DFT results

tungsten phosphide (P6₃mc, #186) was studied in GGA-PBE, where its DOS near EF (about ±0.2 eV) equals 0.659 states/eV per atom.
Within PBE+D3(BJ), bcc antimony is found to have a DOS near EF (about ±0.2 eV) of 0.598 states/eV per atom, a mean carrier speed at the Fermi energy of 14.65 10⁵ m/s, a GH of 25.44 GPa, a Young's modulus E in the Hill approximation of 67.61 GPa, an isotropic Poisson ratio (VRH) of 0.329 and a vL (polycrystal) of 3.622 km/s. When Sb (R-3m) is measured, the shear modulus is 19.8 GPa, the Young's modulus is 75.8 GPa and the longitudinal speed of sound is 3.4 km/s. When Sb (α-As type, R-3m) is measured, the Poisson's ratio is 0.25.
antimony arsenide (R3m, #160) (sheared by +1.5% between the [11-20] and [0001] axes) was studied in r²SCAN, where its DOS near EF (about ±0.2 eV) equals 0.073 states/eV per atom, its energy difference ΔE with respect to the unstrained lattice equals 0.632 meV per atom and its shearing stress (τ) equals 0.442 GPa.
In₄GaAs₅ (Imm2, #44) was studied in PET-OMAD-S (machine-learned potential), where its bulk modulus K equals 54 GPa.
Ti₂PtCu (P4/mmm, #123) was studied in RPBE, where its mean atomic volume equals 15.6 Å3/atom.
Within GFN1-xTB (tight binding), TaW3S8 (Cm) (-1% biaxial strain in the (100) plane) is found to have a mean atomic volume of 16.3 Å3/atom.
rock-salt zirconium nitride (Fm-3m, #225) (uniaxial [001] strain of +1.5%) was studied in PET-OMAD-S (machine-learned potential), where its mean atomic volume equals 11.9 Å3/atom. Experiment gives unstrained ZrN (Fm-3m) a volume of 11.99 Å³/atom (diffraction).
In8N5P3 (P3m1) was studied in GGA-PBE, where its mean atomic volume equals 19.4 Å3/atom.
Within GGA-PBE, Cd5Be3Te8 (Cm) is found to have an electron effective mass of 0.11 m₀.
Si₅C₃Ge₂ (R3m, #160) (sheared by +2.25% between the [0001] and [1-100] axes) was studied in GFN1-xTB (tight binding), where its DOS near EF (about ±0.2 eV) equals 0.189 states/eV per atom.
Within GGA-PBE, GeSi3O8 (Imm2) is found to have a ΔE vs. Cmmm order of 2.177 meV per atom.
SnSi₂Ge₃ (Imm2, #44) (under biaxial strain of -1.2% in the (001) plane) was studied in GGA-PBEsol, where its calculated Eg (direct) equals 0.473 eV.
A sheet of GeSe (+1% biaxial strain in its plane) was studied in GGA-PBE, where its energy difference ΔE with respect to the unstrained lattice equals 1.073 meV per atom and its average in-plane stress (tensile positive) equals 0.396 N/m.
Within r²SCAN, HfMoSe₅ (I4mm, #107) (at a pressure of 3 GPa) is found to have a DOS near EF (about ±0.2 eV) of 0.569 states/eV per atom.
Within revTPSS, Co₂PdNi₃ (P3m1, #156) (remark: doubtful: it includes the strain energy of another functional's geometry) is found to have a formation energy from the elements of 0.07 eV/atom.
Within r2SCAN+D3(BJ)-ATM+SOC, In₄TeSeS₂ (P3m1, #156) is found to have a calculated Eg (direct) of 0.300 eV.